DFT results

## SiO2: α-quartz with 2 N, 1 P and 1 H added, and 1 O and 1 Si removed, in charge state +1, structure fa58e4
r2SCAN meta-GGA results
energy difference ΔE with respect to the starting configuration: -1.94 eV

## Cr³⁺-activated Rb₂LiGaF₆ under 5 GPa
embedded-cluster CASCI(3,5) on r2SCAN orbitals results
²E energy: 1.954 eV
position of the ⁴T_2g absorption band: 1.794 eV
ΔE_Stokes of ⁴T_2: 0.348 eV
photon energy of the emitted light: 1.446 eV

## As₄KTeTh₄ [R3̄m]
the learned potential PET-MAD, at its own relaxed structure and not DFT's results
volume V after geometry optimisation with a machine-learned force field: 29.83 Å³/atom
MLIP formation energy (MLIP-relaxed structures): -1.369 eV per atom
ML-potential decomposition energy (negative if stable, all structures relaxed with the same potential): 167 meV/atom

## SiTe₆Zn₄ [P4̄2₁m]
r2SCAN+rVV10 results
ΔHf: -0.4 eV per atom

## Al₂Cs₂O₇Sb₂ [P3̄m1]
r2SCAN meta-GGA results
self-trapped hole (STH) level above Ev: 1.61 eV
self-trapping energy of the hole polaron: 0.68 eV

## hexagonal close-packed osmium(101̄0)
DFT (PBE) results
surface energy per unit area: 3.4 J/m²

## +0.6%-strained InP with zinc doping of 4×10¹³ cm⁻³
VASP (r2SCAN) results
remark: the next with an even envelope
spacing to the next energy level: 27.8 meV

## In₂Ge₂O₇ (indium germanate) [Fd3̄m]
r2SCAN meta-GGA results
V/N: 10 Å³/atom
experiment: In2Ge2O7 (C2/m): volume 12.73 Å³/atom (300 K, diffraction)

## PdRuY₂ [Fm3̄m]
DFT (PBE) results
density: 7.74 g/cc
formation energy ΔEcp relative to the most competing phases: 3 meV/atom
cohesive energy (E_coh): 5.32 eV per atom
density of states at the Fermi level: 0.45 per eV per atom

## Ge(OMe)(N1CCC1)3, 100 °C
B3LYP-D3(BJ) results
surface reaction energy on oxide: -0.51 eV

## ZrO2: monoclinic ZrO2 with 1 N, 1 Ti and 1 H added, and 1 Zr removed, in charge state −2, structure 3d5efc
Our DFT code (PBEsol) results
energy difference ΔE with respect to the starting configuration: -2.06 eV

## AlZrTe [P4/nmm]
r2SCAN+rVV10 results
density: 6.12 g/cc
formation energy ΔEcp relative to the most competing phases: 135 meV/atom
cohesive energy (E_coh): 4.78 eV per atom
density of states at the Fermi level: 0.44 per eV per atom

## matlockite (lead fluorochloride) [P4/nmm]
HSE06+D3 results
calculated band-gap energy: 4.5 eV
experiment: optical gap 4.59 eV (single crystal, transmission edge)

## CaBe2Ge2-type Ir₂Si₂Y, compare: structure
LDA against the same structure results
E − E_ref (LDA, ref: lower-energy structure in the trial report): 27 meV/atom

## Li₂Na₄O₅Sn [I4mm]
HSE06 hybrid DFT results
calculated band-gap energy: 4.1 eV

## Na2SrCl4 [Pbam]
r2SCAN+rVV10 results
calculated band-gap energy: 5.6 eV

## tetragonal bismuth oxide bromide
r2SCAN+D4 results
net spin moment: 0.0 μB/atom

## N₂OZn₂Zr [R3m]
HSE06+D3 results
ΔHf: -1.2 eV per atom

## As₂LaLi₃ [P3̄m1]
r2SCAN meta-GGA results
net spin moment: 0.0 μB/atom

## hBN:C [C_B at (0,-1), (1,-1), (1,1) + C_N at (0,-2), (0,0), (1,0), strain (−1%, −1%)]
r2SCAN Berry phase and orbital centroids results
Stark dipole moment: 13.6 D

## WS₂:Nb ([Nb] = 10^20.4 cm⁻³, growth temperature 700 °C, anion share 0.85)
VASP (PBEsol) results
log10 p (cm^-3): 20.40
solute supersaturation Δμ: -0.184 eV

## AlBa₂Pd₂(1 1 1) [Fdd2], differently terminated
r2SCAN meta-GGA results
surface energy per unit area: 0.6 J/m²

## zavaritskite (bismuth oxide fluoride)
optB86b-vdW results
density: 9.25 g/cc
experiment: density 9.21 g/cm³ (zavaritskite, from X-ray cell)

## TmCuGe [P63mc], (0001) surface
r2SCAN meta-GGA results
adsorption energy of the undissociated CH₄ molecule with the r²SCAN meta-GGA: -0.08 eV

## K2PtCl6-type thallium zirconium chloride
r2SCAN+rVV10 results
density: 4.85 g/cc
formation energy ΔEcp relative to the most competing phases: -81 meV/atom
cohesive energy (E_coh): 3.88 eV per atom
experiment: density 4.65 g/cm³

## AlOCl (aluminium oxychloride) [Pmmn], (0 0 1) face
HSE06, with the vacuum from r2SCAN+rVV10 results
HSE06-calculated ionization energy (IE): 8.86 eV
HSE06 electron affinity: 1.60 eV

## LaN₅Th₃ [P3m1]
r2SCAN meta-GGA results
density: 9.21 g/cc
formation energy ΔEcp relative to the most competing phases: 31 meV/atom
cohesive energy (E_coh): 6.80 eV per atom

## BaGaRh [P4/nmm]
DFT (PBE) results
V/N: 28 Å³/atom

## 1.05 µm, 1×10¹⁵ cm⁻³ doped GeSi layer
PBE bands matched to HSE06, with golden-rule ionisation and PBE phonon scattering in an energy-diffusion equation results
electric field at αp = 10⁴ cm⁻¹: 0.285 MV/cm

## Sr3Ca3IrPt2 [P-62m], species: H2 O2
r2SCAN meta-GGA results
negative of the reaction energy for H₂ uptake: 1.90 eV per molecule
first-step H₂ uptake by mass: 0.42 %
negative of the reaction energy for O₂ uptake: 12.44 eV per molecule
first-step O₂ uptake by mass: 1.7 %

## USb2 [P4/nmm]
r2SCAN meta-GGA results
net spin moment: 0.0 μB/atom

## InSe₂Y [P6₃/mmc]
r2SCAN meta-GGA results
net spin moment: 0.0 μB/atom